Simulation summary

At the DFT-r2SCAN level, K2Ca2Si2O7 in P-31m shows an E_f of -2.96 eV per atom.

According to PBE0, SrS in Pm-3m has a magnetization M of 0.00 μB/atom.

At the r2SCAN+rVV10 level, YNb2O6 in C2/m shows an E_f of -3.18 eV per atom.

According to DFT-r2SCAN, FeSn4 in P4/mmm has a maximum atomic magnetic moment μ_max of 2.73 μB, a magnetic polarization J of 0.00 T, a magnitude of the spin polarization at the Fermi level of 0.00 % and an energy by which FM order is favored over the best competing order of -121 meV per magnetic atom.

At the the Wannier-Mott model (on r2SCAN's masses and permittivity) level, ordered Mg0.4Cd0.6Se in Cmc2_1 (remark: by the Wannier-Mott model) shows a calculated exciton binding energy included in the optical gap of 0.06 eV.

According to DFT-r2SCAN, Li2SiO3 in Cmc2_1 has a bulk modulus of 82 GPa.

According to r2SCAN+rVV10, the (01-12) surface of SrAu8Bi3 in R3m has a γ_surf of 0.99 J m⁻².

At the DFT-HSE06 level, Ba3OsN3 in P63/m shows a calculated Eg of 0.49 eV.

According to anisotropic Eliashberg theory in r2SCAN, Ca2Rh3Ge in R-3m has a superconducting transition temperature from anisotropic Eliashberg theory in r2SCAN, including any correction for spin-orbit coupling of 0.3 K.

According to DFT-r2SCAN, the (113) facet of Co8Pt3 in C2/m has an E_vac − EF of 5.07 eV.

According to Boltzmann equation in r2SCAN+rVV10, CsAgZrTe3 in P2_1/m has an off-diagonal share of the phonon thermal conductivity at 300 K (r2SCAN including dispersion interactions) of 11.75 %, a r2SCAN Boltzmann-transport lattice thermal conductivity anisotropy (highest/lowest direction) at 300 K of 3.63, a minimum over directions of the lattice thermal conductivity κl at 300 K from r2SCAN Boltzmann transport of 0.42 W m-1 K-1, a mean relative phonon linewidth at 300 K (dispersion-corrected r2SCAN) of 3.9 % and a κl,avg (300 K, phonon BTE, r2SCAN) of 0.93 W m-1 K-1.

At the anisotropic Eliashberg theory in r2SCAN level, La4CoBi2 in I4/mmm shows an anisotropic Migdal–Eliashberg critical temperature Tc calculated with r²SCAN of 2.3 K.

According to DFT-HSE06, monoclinic Ga2S3 in Cc has a calculated minimum vertical gap between the valence and conduction bands of 2.92 eV, a mass per unit volume of 3.51 g/cm3 and an E_hull (compound itself excluded from the hull) of -27 meV atom⁻¹. Experimentally, it has a band gap of 3.05 eV (monoclinic, single crystal, 300 K, thermoreflectance) and a density of 3.7 g/cm³ (monoclinic, 298 K).

According to Boltzmann equation in r2SCAN+rVV10, AgAlGeTe4 in I-4 has a fraction of the phonon thermal conductivity carried by interband tunneling at 300 K (r2SCAN BTE) of 1.86 %, a r2SCAN Boltzmann-transport lattice thermal conductivity anisotropy (highest/lowest direction) at 300 K of 1.01, a minimum over directions of the lattice thermal conductivity κl at 300 K from r2SCAN Boltzmann transport of 2.48 W m-1 K-1, a mean phonon Γ/ω at 300 K (r2SCAN BTE) of 1.47 % and a κl,avg (300 K, phonon BTE, r2SCAN) of 2.48 W m-1 K-1.

At the DFT-r2SCAN level, MgZn2S3 in Cmc2_1 shows a maximum directional lattice thermal conductivity at 300 K from the Boltzmann transport equation with r2SCAN of 16.84 W m-1 K-1 and a κL(isotopically pure)/κL(natural) − 1 (r2SCAN, 300 K) of 2.95 %.

According to DFT-r2SCAN, AgZn2InS4 in I-42m has a magnetization M of 0.00 μB/atom.

At the DFT-r2SCAN level, B27 TiSi shows a bulk modulus of 155 GPa.

According to r2SCAN+rVV10, Ba3Zn2Sb4 in C2/m has a modulus of rigidity of 22 GPa and a Young's modulus of 55 GPa.

According to derived from HSE06 and from r2SCAN's bands fitted to HSE06's (with spin-orbit coupling), Rb5AgI4 in I4/mmm has a calculated E_gap with SO coupling of 2.19 eV.

According to DFT-r2SCAN, the (130) facet of MgGaF5 in C222_1 has an ionization potential of 9.71 eV.

According to strained cells' stresses (r2SCAN), Zn2SiTe4 in I-42m has a P-wave modulus (AMSET input) of 59 GPa.

According to r2SCAN+rVV10, the (10-2) surface of Li2ZnGeO4 in Pc has a γ_surf of 1.29 J m⁻².

At the r2SCAN, for the best-conducting or the mean polarisation level, DyAl2Ge2 in P-3m1 shows an interband onset energy (interband ε₂ = 1, best-conducting or average polarisation) of 0.33 eV.

At the r2SCAN, for one domain at 0 K level, B3 ZnO shows an absolute c-axis piezoelectric strain coefficient d33 of 0.0 pC/N.